Calculated properties

We ran PBEsol+SOC on Cr2Te3 in R-3 and found that its near-Fermi-level density of states (DOS, window half-width ≈ 0.2 eV) is 0.340 states/eV per atom, its largest on-site spin moment is 3.135 μB and its largest orbital moment magnitude on any atom is 0.026 μB. When Cr2Te3 (trigonal, Cr-deficient NiAs-type, P-31c) is measured, the ordered moment is 2.6 μB (for Cr, neutron diffraction).

When Ni₃PdTi₂HfP₄ in Pm (at 8 GPa) is calculated with SCAN, the near-Fermi-level density of states (DOS, window half-width ≈ 0.4 eV) is 0.318 states/eV per atom.

We ran PBE0 on ZrSiO₄ in Pmmm and found that its calculated energy gap is 3.9 eV. In experiments on ZrSiO4 (body-centred tetragonal, I41/amd), the band gap is 6.5 eV (approximate experimental value).

When HgCu₂SiSeTe₃ in Cm is calculated with HSE06 (remark: doubtful: it includes the strain energy of another functional's geometry), the formation energy from the elements is -0.3 eV atom⁻¹.

We ran rVV10 on Hg₂PdIn₂Cl₈ in C2/m and found that its cell volume per atom is 27 A^3/atom.

When Zn₂Li₉ in C2/m is calculated with HSE06, the near-Fermi-level density of states (DOS, window half-width ≈ 0.4 eV) is 0.345 states/eV per atom.

We ran PBEsol on Sc2InGaN4 in Pm and found that its total-energy difference E − E(ordered Amm2) is -16.50 meV per atom.

When defect zinc-blende Si₃P₄ is calculated with r2SCAN, the electron band mass is 0.38 m0.

When Ni₃RuCu₃Mo in Amm2 is calculated with PBEsol, the cell volume per atom is 12 A^3/atom.

When BiI in F-43m is calculated with r2SCAN+D3(BJ), the cell volume per atom is 52 A^3/atom. When BiI (C2/m) is measured, the volume is 39.31 Å³/atom (diffraction).

We ran r2SCAN on rock-salt CdSe (+1.5% uniaxial strain along [001], other dimensions held) and found that its average nearest-neighbor distance ⟨d_NN⟩ is 2.846 Å, its shortest Cd–neighbor distance in the first coordination shell is 2.846 Å and its maximum first-shell Cd–neighbour separation r_max is 2.888 Å.

We ran SevenNet-0 (machine-learned potential) on Cs4Ta3NbO12 in Im-3m and found that its K_0 is 175 GPa.

When Ti₅Te₆Se₂ in C2/m (on the lattice of Hf5Te6Se2) is calculated with PBEsol, the calculated energy gap is 0.0 eV.

We ran PET-OMAD-S (machine-learned potential) on Ir2PbB2 in I4/mmm and found that its lowest Γ-point phonon frequency excluding acoustic modes (imaginary reported as negative) is 52.60 cm-1.

We ran HSE06 on Pb3O4 in Pbam (at 3 GPa) and found that its maximum first-shell Pb–neighbour separation r_max is 2.929 Å and its ΔV/V_0 is -7.307 %.

We ran RPA@r2SCAN on TaKO₂ in R3m (remark: doubtful: it includes the strain energy of another functional's geometry) and found that its formation energy from the elements is -2.3 eV atom⁻¹.

We ran B1WC on C₁₀H₁₀Au₂Cl₂N₂Se₂ in P1̄ and found that its calculated energy gap is 3.0 eV.

When MoP₂ in C2/m (+2.4% uniaxial strain along [001]) is calculated with HSE06, the calculated energy gap is 0.0 eV. In experiments on unstrained MoP2 (orthorhombic Cmc21), the band gap is 0 eV (metallic, no gap).

When SrBa₃Ge₂O₆ in P3̄m1 is calculated with DD-RSH-CAM+SOC, the calculated E_g (direct) is 4.010 eV.

We ran WC on Al₅CuAgIr in P3m1 and found that its near-Fermi-level density of states (DOS, window half-width ≈ 0.2 eV) is 0.338 states/eV per atom.

When chalcopyrite CuBSe₂ in I4̄2d (at 12 GPa) is calculated with HSE06, the unit-cell edge length a is 5.155 Å, the unit-cell parameter c is 9.228 Å, the density is 6.291 g/cc, the average nearest-neighbor distance ⟨d_NN⟩ is 2.091 Å, the shortest B–neighbor distance in the first coordination shell is 2.016 Å and the maximum first-shell B–neighbour separation r_max is 2.016 Å.

We ran PBEsol on Al₈Ga₄AuPtY₂ in I4/mmm and found that its cell volume per atom is 18 A^3/atom.

When HfLaNO₂ in Pmma (at 5 GPa) is calculated with HSE06@PBE, the calculated energy gap is 2.5 eV. Experiment gives HfLaNO2 (Pnma) at ambient pressure a band gap of 3.35 eV.

We ran PBEsol on SrSiF in R-3m (remark: without LO-TO splitting) and found that its highest optical phonon frequency at Γ is 408 cm-1.